## ThCr2Si2-type KNi2Se2 (I4/mmm)
r²SCAN results
remark: metallic, and in good metals electrons carry most of the heat
ratio of bulk to shear moduli (K/G): 1.74
longitudinal sound velocity: 3.88 km s⁻¹
shear-wave speed cs: 2.21 km s⁻¹
average elastic wave velocity vm: 2.46 km s⁻¹
TD: 269 K
κL,min: 0.62 W/m-K
experimental value: Debye temperature 211 K (ThCr2Si2-type tetragonal, powder, calorimetric, specific heat)

## CuAlTeS (I212121)
r²SCAN results
ratio of bulk to shear moduli (K/G): 2.20
longitudinal sound velocity: 4.85 km s⁻¹
shear-wave speed cs: 2.58 km s⁻¹
average elastic wave velocity vm: 2.88 km s⁻¹
TD: 304 K
κL,min: 0.70 W/m-K

## pentahydrite (MgSO4·5H2O)
r2SCAN+rVV10 results
ratio of bulk to shear moduli (K/G): 1.70
longitudinal sound velocity: 4.98 km s⁻¹
shear-wave speed cs: 2.86 km s⁻¹
average elastic wave velocity vm: 3.17 km s⁻¹
TD: 467 K
κL,min: 1.5 W/m-K

## Hg(NH2)Cl (Pmma)
r2SCAN+rVV10 results
ratio of bulk to shear moduli (K/G): 3.67
longitudinal sound velocity: 3.03 km s⁻¹
shear-wave speed cs: 1.35 km s⁻¹
average elastic wave velocity vm: 1.53 km s⁻¹
TD: 185 K
κL,min: 0.53 W/m-K

## YbCuBi (P63mc)
r²SCAN results
remark: metallic, and in good metals electrons carry most of the heat
ratio of bulk to shear moduli (K/G): 1.77
longitudinal sound velocity: 3.11 km s⁻¹
shear-wave speed cs: 1.77 km s⁻¹
average elastic wave velocity vm: 1.96 km s⁻¹
TD: 205 K
κL,min: 0.46 W/m-K

## Nb2PdIn (Pmma)
r²SCAN results
remark: metallic, and in good metals electrons carry most of the heat
ratio of bulk to shear moduli (K/G): 3.05
longitudinal sound velocity: 4.81 km s⁻¹
shear-wave speed cs: 2.30 km s⁻¹
average elastic wave velocity vm: 2.58 km s⁻¹
TD: 295 K
κL,min: 0.77 W/m-K

## Mg5MoRh6 (Immm)
r²SCAN results
remark: metallic, and in good metals electrons carry most of the heat
ratio of bulk to shear moduli (K/G): 1.96
longitudinal sound velocity: 5.55 km s⁻¹
shear-wave speed cs: 3.06 km s⁻¹
average elastic wave velocity vm: 3.41 km s⁻¹
TD: 414 K
κL,min: 1.1 W/m-K

## aluminum arsenate (AlAsO4) (Cmmm)
r²SCAN results
ratio of bulk to shear moduli (K/G): 1.48
longitudinal sound velocity: 9.36 km s⁻¹
shear-wave speed cs: 5.58 km s⁻¹
average elastic wave velocity vm: 6.18 km s⁻¹
TD: 886 K
κL,min: 2.6 W/m-K

## neodymium disulfide (NdS2) (P21/c)
r²SCAN results
ratio of bulk to shear moduli (K/G): 1.86
longitudinal sound velocity: 5.14 km s⁻¹
shear-wave speed cs: 2.88 km s⁻¹
average elastic wave velocity vm: 3.21 km s⁻¹
TD: 340 K
κL,min: 0.77 W/m-K

## Ag2CuSiSe4 (I-4)
r²SCAN results
remark: metallic, and in good metals electrons carry most of the heat
ratio of bulk to shear moduli (K/G): 4.78
longitudinal sound velocity: 3.75 km s⁻¹
shear-wave speed cs: 1.52 km s⁻¹
average elastic wave velocity vm: 1.72 km s⁻¹
TD: 179 K
κL,min: 0.46 W/m-K

## Ca2MgZn6 (P-3m1)
r²SCAN results
remark: metallic, and in good metals electrons carry most of the heat
ratio of bulk to shear moduli (K/G): 3.11
longitudinal sound velocity: 4.00 km s⁻¹
shear-wave speed cs: 1.90 km s⁻¹
average elastic wave velocity vm: 2.13 km s⁻¹
TD: 236 K
κL,min: 0.60 W/m-K

## TiVSn4 (I4/mcm)
r²SCAN results
remark: metallic, and in good metals electrons carry most of the heat
ratio of bulk to shear moduli (K/G): 1.73
longitudinal sound velocity: 4.41 km s⁻¹
shear-wave speed cs: 2.52 km s⁻¹
average elastic wave velocity vm: 2.80 km s⁻¹
TD: 298 K
κL,min: 0.67 W/m-K

## AlRuIrO6 (P-31c)
r²SCAN results
ratio of bulk to shear moduli (K/G): 1.88
longitudinal sound velocity: 7.40 km s⁻¹
shear-wave speed cs: 4.12 km s⁻¹
average elastic wave velocity vm: 4.59 km s⁻¹
TD: 640 K
κL,min: 1.9 W/m-K

## Cs2Rb2RhO4 (C2/m)
r²SCAN results
ratio of bulk to shear moduli (K/G): 2.50
longitudinal sound velocity: 3.14 km s⁻¹
shear-wave speed cs: 1.61 km s⁻¹
average elastic wave velocity vm: 1.80 km s⁻¹
TD: 188 K
κL,min: 0.44 W/m-K

## Mo2O4(PO4) (P212121)
r2SCAN+U results
remark: metallic, and in good metals electrons carry most of the heat
ratio of bulk to shear moduli (K/G): 0.97
longitudinal sound velocity: 6.30 km s⁻¹
shear-wave speed cs: 4.15 km s⁻¹
average elastic wave velocity vm: 4.54 km s⁻¹
TD: 565 K
κL,min: 1.4 W/m-K

## FrYTe2 (R-3m)
r2SCAN+rVV10 results
ratio of bulk to shear moduli (K/G): 1.71
longitudinal sound velocity: 3.05 km s⁻¹
shear-wave speed cs: 1.75 km s⁻¹
average elastic wave velocity vm: 1.94 km s⁻¹
TD: 169 K
κL,min: 0.31 W/m-K

## Ce3Ni6Si2 (Im-3m)
r²SCAN results
remark: metallic, and in good metals electrons carry most of the heat
ratio of bulk to shear moduli (K/G): 2.09
longitudinal sound velocity: 4.63 km s⁻¹
shear-wave speed cs: 2.50 km s⁻¹
average elastic wave velocity vm: 2.79 km s⁻¹
TD: 334 K
κL,min: 0.87 W/m-K

## SrMoMnP2 (I-4m2)
r²SCAN results
remark: metallic, and in good metals electrons carry most of the heat
ratio of bulk to shear moduli (K/G): 2.05
longitudinal sound velocity: 4.97 km s⁻¹
shear-wave speed cs: 2.70 km s⁻¹
average elastic wave velocity vm: 3.02 km s⁻¹
TD: 335 K
κL,min: 0.80 W/m-K

## ScPdZn3 (Pm-3m)
r²SCAN results
remark: metallic, and in good metals electrons carry most of the heat
ratio of bulk to shear moduli (K/G): 2.32
longitudinal sound velocity: 4.85 km s⁻¹
shear-wave speed cs: 2.54 km s⁻¹
average elastic wave velocity vm: 2.84 km s⁻¹
TD: 335 K
κL,min: 0.87 W/m-K

## C8H10ClN3O (P-1)
r2SCAN+rVV10 results
ratio of bulk to shear moduli (K/G): 3.35
longitudinal sound velocity: 3.72 km s⁻¹
shear-wave speed cs: 1.72 km s⁻¹
average elastic wave velocity vm: 1.94 km s⁻¹
TD: 269 K
κL,min: 0.87 W/m-K

## Rh3GaAl2 (P4/mmm)
r²SCAN results
remark: metallic, and in good metals electrons carry most of the heat
ratio of bulk to shear moduli (K/G): 2.08
longitudinal sound velocity: 6.27 km s⁻¹
shear-wave speed cs: 3.39 km s⁻¹
average elastic wave velocity vm: 3.79 km s⁻¹
TD: 476 K
κL,min: 1.3 W/m-K

## Ba6Y2Co4O15 (P2/c)
r2SCAN+U results
ratio of bulk to shear moduli (K/G): 2.06
longitudinal sound velocity: 5.20 km s⁻¹
shear-wave speed cs: 2.82 km s⁻¹
average elastic wave velocity vm: 3.15 km s⁻¹
TD: 370 K
κL,min: 0.94 W/m-K

## chromium(III) phosphate (CrPO4) (Pnma)
r2SCAN+U results
ratio of bulk to shear moduli (K/G): 1.54
longitudinal sound velocity: 7.96 km s⁻¹
shear-wave speed cs: 4.70 km s⁻¹
average elastic wave velocity vm: 5.21 km s⁻¹
TD: 707 K
κL,min: 2.0 W/m-K

## BaHfS3 (Pnma)
r²SCAN results
ratio of bulk to shear moduli (K/G): 1.72
longitudinal sound velocity: 4.18 km s⁻¹
shear-wave speed cs: 2.39 km s⁻¹
average elastic wave velocity vm: 2.65 km s⁻¹
TD: 272 K
κL,min: 0.59 W/m-K